First-principles data

Formula & Symmetry & expt. & Functional & Volume per atom [Å³/atom] \\
\hline
tetragonal NbNiRh₂ & #123 & - & r2SCAN & 13.8 \\
NaZrVO5 & C2/c & - & r2SCAN & 13.9 \\
orthorhombic Fr₂CoF₅ & #47 & - & r2SCAN+U & 22.8 \\
La2ScPt3Si4 & P-4m2 & - & r2SCAN & 19.2 \\
orthorhombic Ti₆InGe & #38 & - & r2SCAN & 17.1 \\
monoclinic K₆Mg₂O₅ & #12 & - & r2SCAN & 20.2 \\
cubic BaRhGa & #198 & - & r2SCAN & 26.1 \\
hexagonal Ti₆Ge₂As & #189 & - & r2SCAN & 16.1 \\
orthorhombic Sr₂InSi₂ & #65 & - & r2SCAN & 27.4 \\
rhombohedral La₂I₂Cl & #166 & - & r2SCAN+rVV10 & 33.9 \\
La5Ag2Si2 & Cmce & - & r2SCAN & 28.8 \\
trigonal RbInGa₂Br₈ & #147 & - & r2SCAN+rVV10 & 35.3 \\
rhombohedral Ba₂PbCeO₆ & #148 & - & r2SCAN & 16.4 \\
monoclinic CoPdTe₄ & #12 & - & r2SCAN+rVV10 & 23.6 \\
sanguite (potassium trichlorocuprate(II)) & - & volume = 24.06 Å³/atom (diffraction) & r2SCAN+U+rVV10 & 24.3 \\
tetragonal Mg₂IrZn₆ & #136 & - & r2SCAN & 14.7 \\